Simulation summary

DFT-PBEsol run on MoNi4 (space group I4/m, no. 87), under biaxial strain of +2% in the (110) plane finished: density of states within about 0.2 eV of the Fermi energy = 1.061 states/eV per atom, strain energy E_s = 9.385 meV atom⁻¹, average in-plane normal stress (+ tensile, − compressive) = 6.517 GPa
BEEF-vdW run on Ta4VTi5 (space group P4/mmm, no. 123) finished: density of states within about 0.2 eV of the Fermi energy = 1.984 states/eV per atom
vdW-DF3-opt2 run on ordered MoSn0.5Ge0.5 (space group R3m, no. 160) finished: density of states within about 0.2 eV of the Fermi energy = 0.823 states/eV per atom, ⟨v_F⟩ = 3.554 10⁵ m/s
WC run on ZrNi2Sn (space group Fm-3m, no. 225) finished: density of states within about 0.2 eV of the Fermi energy = 0.579 states/eV per atom, ⟨v_F⟩ = 3.707 10⁵ m/s
BEEF-vdW run on Ta6AlGa (space group Amm2) finished: density of states within about 0.2 eV of the Fermi energy = 0.486 states/eV per atom
DFT-HSE06 run on Nb3Ru2Mo2 (space group R-3m, no. 166) finished: density of states within about 0.2 eV of the Fermi energy = 0.611 states/eV per atom
DFT (LDA) run on Hf4N3 (space group C2/m, no. 12) finished: density of states within about 0.2 eV of the Fermi energy = 0.356 states/eV per atom
DFT-r2SCAN run on Cu3NiTe4 (space group P-43m, no. 215) finished: density of states within about 0.2 eV of the Fermi energy = 0.633 states/eV per atom
DFT-HSE06 run on SrCa3Au4 (space group P3m1) finished: density of states within about 0.2 eV of the Fermi energy = 0.423 states/eV per atom, Voigt–Reuss–Hill shear modulus = 8.40 GPa, VRH Young's modulus = 22.81 GPa, elastic modulus C11 = 66.52 GPa, elastic modulus C12 = 48.19 GPa, elastic modulus C13 = 19.35 GPa
r2SCAN-L run on YPt2Ge2 (space group P4/nmm), at 6 GPa finished: density of states within about 0.2 eV of the Fermi energy = 0.505 states/eV per atom
HSE12s run on Mo5Co (space group C2/m, no. 12) finished: density of states within about 0.2 eV of the Fermi energy = 0.578 states/eV per atom
DFT-PBEsol run on BaVO3 (space group Pm-3m), +1.5% uniaxial strain along [111] finished: density of states within about 0.2 eV of the Fermi energy = 0.344 states/eV per atom, spin polarization near the Fermi level = 11.97 %, strain energy E_s = 2.517 meV atom⁻¹, uniaxial stress (+ tensile, − compressive) = 4.784 GPa
DFT (LDA) run on Hf2FeIn (space group P4/mmm, no. 123) finished: density of states within about 0.2 eV of the Fermi energy = 0.987 states/eV per atom
DFT-PBEsol run on Co2FeAl (space group Fm-3m, no. 225), under biaxial strain of +2.4% in the (110) plane finished: density of states within about 0.2 eV of the Fermi energy = 0.278 states/eV per atom, ⟨v_F⟩ = 6.033 10⁵ m/s, spin polarization near the Fermi level = 55.71 %, largest local magnetic moment (spin contribution) = 2.721 μB, magnetocrystalline anisotropy energy (positive for an easy axis) = -0.018 meV atom⁻¹, magnetocrystalline anisotropy energy per unit volume (positive values favor an easy axis) = -0.256 MJ/m³ [measured: CoFe0.5Al0.5 (Pm-3m): ordered moment 2.68 μB (film, 10 nm, for Fe, 300 K, XMCD sum rules)]
SCAN run on Ir finished: density of states within about 0.2 eV of the Fermi energy = 0.768 states/eV per atom, ⟨v_F⟩ = 9.015 10⁵ m/s
optPBE-vdW run on Ni5Pt3 (space group I-4m2, no. 119) finished: density of states within about 0.2 eV of the Fermi energy = 1.670 states/eV per atom, spin polarization near the Fermi level = -49.83 %, largest local magnetic moment (spin contribution) = 0.709 μB
rev-vdW-DF2 run on HfTi2S2Se4 (space group P3m1, no. 156) finished: density of states within about 0.2 eV of the Fermi energy = 0.211 states/eV per atom, Voigt–Reuss–Hill shear modulus = 25.68 GPa, VRH Young's modulus = 62.33 GPa, elastic modulus C11 = 117.8 GPa, elastic modulus C12 = 24.72 GPa, elastic modulus C13 = 11.29 GPa
DFT-r2SCAN run on PtPd2Al (space group Fmmm, no. 69), -1% strain applied along the [100] axis finished: density of states within about 0.2 eV of the Fermi energy = 0.570 states/eV per atom, strain energy E_s = 0.267 meV atom⁻¹, uniaxial stress (+ tensile, − compressive) = -0.490 GPa
DFT (LDA) run on inverse Heusler Fe2CoSi, under biaxial strain of +2% in the (001) plane finished: density of states within about 0.2 eV of the Fermi energy = 0.504 states/eV per atom, ⟨v_F⟩ = 3.461 10⁵ m/s, spin polarization near the Fermi level = 6.58 %, largest local magnetic moment (spin contribution) = 2.492 μB, magnetocrystalline anisotropy energy (positive for an easy axis) = -0.011 meV atom⁻¹, magnetocrystalline anisotropy energy per unit volume (positive values favor an easy axis) = -0.177 MJ/m³
BEEF-vdW run on MAX-phase Nb2GaC, -1% strain applied along the [0001] axis finished: density of states within about 0.2 eV of the Fermi energy = 0.450 states/eV per atom, strain energy E_s = 0.905 meV atom⁻¹, uniaxial stress (+ tensile, − compressive) = -1.979 GPa
r2SCAN+SOC run on Ti3HfCN3 (space group P4/mmm, no. 123) finished: density of states within about 0.2 eV of the Fermi energy = 0.378 states/eV per atom
DFT (LDA) run on alpha-NiS, -2.25% equibiaxial strain in (0001), other strain components zero finished: density of states within about 0.2 eV of the Fermi energy = 0.571 states/eV per atom, strain energy E_s = 16.31 meV atom⁻¹, average in-plane normal stress (+ tensile, − compressive) = -10.07 GPa
DFT-r2SCAN run on Mg2Ag3PdAl4 (space group P1, no. 1), +1.6% strain applied along the [100] axis finished: density of states within about 0.2 eV of the Fermi energy = 0.269 states/eV per atom, strain energy E_s = 1.525 meV atom⁻¹, uniaxial stress (+ tensile, − compressive) = 1.472 GPa
DFT-r2SCAN run on YPd2Tl3 (space group P6/mmm, no. 191) finished: density of states within about 0.2 eV of the Fermi energy = 0.441 states/eV per atom
DFT-PBEsol run on ordered Ge0.125Si0.875 (space group R-3m, no. 166) finished: density of states within about 0.2 eV of the Fermi energy = 0.444 states/eV per atom
DFT-PBEsol run on RhCo3 (space group Imm2) finished: density of states within about 0.2 eV of the Fermi energy = 1.053 states/eV per atom, ⟨v_F⟩ = 2.875 10⁵ m/s, spin polarization near the Fermi level = -28.82 %, largest local magnetic moment (spin contribution) = 1.714 μB, magnetocrystalline anisotropy energy (positive for an easy axis) = -0.046 meV atom⁻¹, magnetocrystalline anisotropy energy per unit volume (positive values favor an easy axis) = -0.651 MJ/m³
SG4 run on Al2Cu (space group I41/amd) finished: density of states within about 0.2 eV of the Fermi energy = 0.331 states/eV per atom
OFR2 run on V4AuAlB2 (space group P-6m2) finished: density of states within about 0.2 eV of the Fermi energy = 0.459 states/eV per atom
SCAN+rVV10 run on Mn6Bi2P (space group P-62m, no. 189) finished: density of states within about 0.2 eV of the Fermi energy = 0.345 states/eV per atom, spin polarization near the Fermi level = 57.78 %, largest local magnetic moment (spin contribution) = 3.770 μB
DFT-HSE06 run on TiNbPd8 (space group P4/m, no. 83), at 6 GPa finished: density of states within about 0.2 eV of the Fermi energy = 0.607 states/eV per atom
optPBE-vdW run on MnPt7 (space group Cmmm) finished: density of states within about 0.2 eV of the Fermi energy = 1.206 states/eV per atom, spin polarization near the Fermi level = 21.07 %, largest local magnetic moment (spin contribution) = 3.623 μB
SCAN run on HfTaC2 (space group R-3m, no. 166), under biaxial strain of -3% in the (10-10) plane finished: density of states within about 0.2 eV of the Fermi energy = 0.252 states/eV per atom, ⟨v_F⟩ = 7.891 10⁵ m/s